Compound; Symmetry; System; experimental value; Theory; Remark; Result
yttrium thallium selenide (YTlSe2); P6_3/mmc, No. 194; +2% isotropic strain within the (0001) plane; -; r2SCAN; without LO-TO splitting; highest Γ-point phonon frequency 219 cm⁻¹
intermetallic YZrIn; I4mm, No. 107; -; -; PBEsol; -; electron-phonon resistivity at 300 K 41.1 micro-ohm cm
intermetallic La2Ti4Pd3Rh; Amm2, No. 38; -; -; HSE06; -; formation energy from the elements -0.58 eV/atom
Hf2V2CN2; Imm2, No. 44; -; -; PBEsol; -; calculated VBM–CBM gap 0.00 eV
Ga5Al2PAs6; R3m; -; -; MS2; doubtful: it includes the strain energy of another functional's geometry; formation energy from the elements -0.43 eV/atom
Ge4As7N; R3, No. 146; -; -; r2SCAN; -; lowest zone-centre optic mode frequency (negative when imaginary) 21.77 cm⁻¹
FeB (iron monoboride); P-6m2, No. 187; -; -; PBEsol; -; "N(E) within ~0.2 eV of EF 0.432 states/eV per atom; average band velocity magnitude at EF 3.684 10⁵ m/s"
InAl2P2Sb; I-4m2, No. 119; 2 GPa; -; PET-OMat-S (machine-learned potential); -; V/N 24.8 Å3/atom
Cd2Zn3STe4; R3m, No. 160; -; -; Stillinger-Weber (force field); -; "elastic modulus C44 21.13 GPa; Poisson's ratio (Hill) 0.321; longitudinal wave speed cL in a polycrystal 3.784 km s⁻¹; isotropic aggregate VS 1.942 km s⁻¹; θD from elastic constants 212.2 K"
chalcopyrite silver aluminum diselenide; -; -; band gap 2.55 eV; HSE06; -; calculated smallest direct gap 2.330 eV
lutetium molybdenum nitride (LuMoN3); Ama2, No. 40; -; -; r2SCAN; -; formation energy from the elements -1.06 eV/atom
cesium molybdenum fluoride (Cs2MoF5); P4/mmm, No. 123; -1.5% isotropic strain within the (001) plane; -; HSE06; not the ground state; lowest zone-centre optic mode frequency (negative when imaginary) 42.47 cm⁻¹